DFT results

Task: estimate the DFT (r2SCAN) result for Pd$_2$CuSn$_2$ [P$\bar{3}$m1].
Answer: volume 18 Å³/atom

Q: What does DFT (PBEsol) give for Co2PdSi2 [P4/mbm]?
A: The volume is 11 Å³/atom.

Q: What does DFT (PBEsol) give for FeV [Pm-3m] (-3% biaxial strain in the (001) plane)?
A: The volume is 11 Å³/atom.
Experimentally, unstrained FeV (Pm-3m) has a volume of 12.32 Å³/atom (diffraction).

Q: What does PET-OMAD-S (machine-learned potential) give for LaInSi$_2$ [P$\bar{3}$m1] (under biaxial strain of -1.5% in the (11$\bar{2}$0) plane)?
A: The volume is 23 Å³/atom.

Task: estimate the PET-MAD-S 1.6 (machine-learned potential) result for Y$_2$ZnAl$_6$ [C2/m].
Answer: volume 19 Å³/atom

Q: What does r2SCAN+SOC give for Ra$_2$LaMoO$_6$ [Fm$\bar{3}$m]?
A: The volume is 16 Å³/atom.

Q: What does OFR2 give for Zr$_4$RhGe [I422]?
A: The volume is 19 Å³/atom.

Task: estimate the DFT (PBEsol) result for TaVTi4Ga2 [I4/mmm].
Answer: volume 15 Å³/atom

Task: estimate the MS1 result for LaScSbTe [R3m].
Answer: volume 30 Å³/atom

Task: estimate the r2SCAN+SOC result for Cd$_3$In$_2$GaP$_3$Se$_3$ [Cm].
Answer: volume 26 Å³/atom

Q: What does DFT (r2SCAN) give for Al$_2$NP [Pmc2$_1$] (under biaxial strain of -2% in the (010) plane)?
A: The volume is 14 Å³/atom.

Task: estimate the GFN1-xTB (tight binding) result for SnSi7 [P3m1].
Answer: volume 23 Å³/atom

Q: What does PET-OMat-S (machine-learned potential) give for TiRh$_4$Zn$_2$Ge [P4/mmm]?
A: The volume is 14 Å³/atom.

Task: estimate the DFT (PBEsol) result for ZrMnCoGe [F$\bar{4}$3m] (under biaxial strain of -1.5% in the (001) plane).
Answer: volume 13 Å³/atom

Task: estimate the PET-MAD-S 1.6 (machine-learned potential) result for Ga3AlAs3Sb [R3m].
Answer: volume 24 Å³/atom

Q: What does DFT (r2SCAN) give for ordered PbGe$_{0.25}$Sn$_{0.75}$ [Cm]?
A: The volume is 37 Å³/atom.

Task: estimate the hybrid DFT (HSE06) result for Y$_2$Ni$_2$CSi$_2$ [C2/m] (at 1.5 GPa).
Answer: volume 15 Å³/atom

Task: estimate the hybrid DFT (HSE06) result for Ti$_2$NiAl$_8$ [P4/mmm].
Answer: volume 15 Å³/atom

Task: estimate the DFT-LDA result for TaNbPt$_4$Al$_6$ [I4/mmm].
Answer: volume 15 Å³/atom

Task: estimate the rigid-ion Morse (force field) result for Zr$_2$GeSnO$_8$ [I$\bar{4}$].
Answer: volume 11 Å³/atom

Q: What does DFT-LDA give for CsRbAs$_2$F$_8$ [C2]?
A: The volume is 18 Å³/atom.

Task: estimate the mBEEF result for RbKCaSnO4 [P2/m].
Answer: volume 16 Å³/atom

Q: What does hybrid DFT (HSE06) give for CsCo$_2$P$_2$ [I4/mmm]?
A: The volume is 19 Å³/atom.

Q: What does DFT (PBEsol) give for LaY$_2$O$_4$I [P4/mmm]?
A: The volume is 19 Å³/atom.